DFT results

With GGA-PBE, we obtain for a substitutional W impurity at the Zr site in α-ZrSi (25% W) a density of states within about 0.4 eV of the Fermi energy of 0.504 states/eV per atom. With MS2, we obtain for TaVC$_{2}$ (No. 123) a density of states within about 0.4 eV of the Fermi energy of 0.485 states/eV per atom. Calculations on cattierite (CoS$_{2}$) with r2SCAN meta-GGA yield a density of states within about 0.4 eV of the Fermi energy of 0.338 states/eV per atom, a spin polarization P close to the Fermi level of 87.72 % and a maximum site-projected spin moment of 0.933 μ_B. In experiments on it, the ordered moment is 0.85 μB (for Co, neutron diffraction). Calculations on a substitutional N impurity at the O site in rutile IrO$_{2}$ (1 in 16) with GGA-PBEsol yield a density of states within about 0.4 eV of the Fermi energy of 0.454 states/eV per atom. Calculations on a substitutional Sn impurity at the As site (next to 6 Zr) in ordered Zr$_{0.5}$Ti$_{0.5}$As (No. 187) (1 in 16) with RPBE yield a density of states within about 0.4 eV of the Fermi energy of 0.449 states/eV per atom. Calculations on a substitutional Mn impurity at the Co site in Al$_{2}$PtCo (No. 123) (1 in 8) with GGA-PBEsol yield a density of states within about 0.4 eV of the Fermi energy of 0.436 states/eV per atom, a spin polarization P close to the Fermi level of 9.51 %, a net magnetic moment of the simulation cell (spin only) of 4.252 μ_B and a maximum site-projected spin moment of 0.681 μ_B. With RPBE, we obtain for a substitutional Fe impurity at the Cu site in a sheet of CuC$_{2}$N$_{2}$S$_{2}$ (1 in 5) (remark: not the ground state) a density of states within about 0.4 eV of the Fermi energy of 0.320 states/eV per atom, a spin polarization P close to the Fermi level of -27.97 %, a net magnetic moment of the simulation cell (spin only) of 1.958 μ_B and a maximum site-projected spin moment of 0.874 μ_B. Calculations on Ni substituting for Mn in MnZn (Pm-3m) (6.25% Ni) with GGA-PBEsol yield a density of states within about 0.4 eV of the Fermi energy of 0.597 states/eV per atom, a spin polarization P close to the Fermi level of -42.53 %, a net magnetic moment of the simulation cell (spin only) of 41.44 μ_B and a maximum site-projected spin moment of 2.835 μ_B.